DFT results

[LDA] Al₂AsSb in P4̄m2: K0 = 64 GPa
[PBE+D3(BJ)-ATM] KSrCO₃F in P6̄m2, +3% uniaxial strain along [0001] (remark: without LO-TO splitting): highest optical phonon frequency at Γ = 1406 cm⁻¹
[GGA-PBEsol] InGaPSb in Pm: a-axis length = 5.995 Å, unit-cell parameter b = 4.219 Å, lattice parameter c = 8.479 Å, D_calc = 5.223 g cm⁻³, mean nearest-neighbor separation = 2.506 Å, conventional unit-cell parameter β = 90.07 °
[GGA-PBE] Zr₂CSi in Pmmn, at 1.5 GPa: mean density of states in a window of roughly ±0.2 eV centred on EF = 0.274 states/eV per atom
[CHGNet 0.3.0 (machine-learned potential)] SnSi2 in P3m1, -2.4% biaxial strain in the (0001) plane (remark: doubtful: it relaxed to a cell whose proportions differ from the given one's by over 8%): strain energy = 6.402 meV per atom, ⟨σ∥⟩ (tension positive) = -1.559 GPa
[MACE-MPA-0 (machine-learned potential)] YSc₂Al₂N₅ in R3̄m: heat of formation = -1.51 eV/atom
[PET-MAD-S 1.6 (machine-learned potential)] layered α-lithium aluminate, +1.2% biaxial strain in the (0001) plane: volume = 8.1 A^3/atom; vs measured: unstrained LiAlO2 (P41212): volume = 10.52 Å³/atom (diffraction)
[GGA-PBEsol] Ti2NbTaSi4 in Pmmm, -0.8% biaxial strain in the (010) plane: calculated energy band gap = 0.00 eV
[LAK] PtCoSi₄ in R3̄m, at 16 GPa: mean density of states in a window of roughly ±0.4 eV centred on EF = 0.180 states/eV per atom
[LDA (VWN)] Sc₂CO in R3̄m: mean density of states in a window of roughly ±0.2 eV centred on EF = 0.084 states/eV per atom
[HSE06@PBE] cadmium chloride (CdCl₂) in R3̄m, +1.5% uniaxial strain along [1-100]: calculated smallest direct gap = 4.850 eV; vs measured: unstrained CdCl2 (R-3m): band gap = 6.4 eV (single crystal, near-normal-incidence reflectance)
[r²SCAN] CdAg in Pm-3m: calculated energy band gap = 0.00 eV; vs measured: band gap = 0 eV (metallic, no gap)